At the PBEsol level, Pb3SeTe2 (P-3m1) (on the lattice of Hg3SeTe2) shows a computed band gap of 0.00 eV.
According to HSEsol, a 2D form of ordered MoS₀.₅Se₁.₅ has a computed band gap of 2.14 eV.
According to GLLB-SC, SiGe2N4 (R3m) has a computed band gap of 3.74 eV.
According to r2SCAN, Co₄GePt (P-6m2, No. 187) has a computed band gap of 0.00 eV.
According to LDA, ordered GeHf₀.₅Ti₀.₅O₃ (Fm-3m, No. 225) has a computed band gap of 1.75 eV.
At the HSE06@PBE level, Dion–Jacobson rubidium lanthanum tantalate ((110)-plane biaxial strain: +3%) shows a computed band gap of 4.02 eV. As measured, unstrained RbLaTa2O7 (P4/mmm) has a band gap of 3.88 eV (powder, diffuse reflectance).
At the PBE0@PBE level, a 2D form of InSe (indium monoselenide) (biaxial in-plane strain ε = +2%) shows a computed band gap of 2.33 eV.
At the HSE06@PBE level, ordered W₀.₅Mo₀.₅S₀.₂₅Se₁.₇₅ (Cm, No. 8) ((100)-plane biaxial strain: +1.5%) shows a computed band gap of 1.20 eV.
At the r2SCAN level, AuO2 (Fm-3m) shows a computed band gap of 0.00 eV.
At the mBJ level, BaAgBi (P6₃/mmc, No. 194) (at 1.5 GPa) (remark: doubtful: so small a gap may close between the k-points) shows a computed band gap of 0.07 eV.
At the HSEsol level, ordered Ge₀.₇₅Si₀.₂₅ (P-6m2, No. 187) (uniaxially strained by +3% along [0001], zero transverse strain) shows a computed band gap of 0.57 eV.
According to LDA, MnCo3 (Pm-3m) (on the lattice of IrCo3) (remark: doubtful) has a computed band gap of 0.00 eV.
According to revPBE, InAlO₃ (R3c, No. 161) has a computed band gap of 2.55 eV.
According to HSE06@PBE, ordered Mg₀.₄Zn₀.₆O (Imm2, No. 44) has a computed band gap of 3.40 eV. In experiments on Mg0.4Zn0.6O (alloy, wurtzite, P63mc), the optical gap is 4.35 eV (film, 298 K, direct-gap plot, excitonic edge, barrier layer, optical transmittance).
At the vdW-DF level, cubic SrTiO3 (Pm-3m) (-1% uniaxial strain along [001]) shows a computed band gap of 1.78 eV. Measurements on unstrained SrTiO3 (Pm-3m) find a band gap of 3.2 eV (powder, photoelectrochemical photocurrent spectrum).
According to HSE06@PBE, CuAu-ordered Ga₀.₅Al₀.₅As has a computed band gap of 1.85 eV.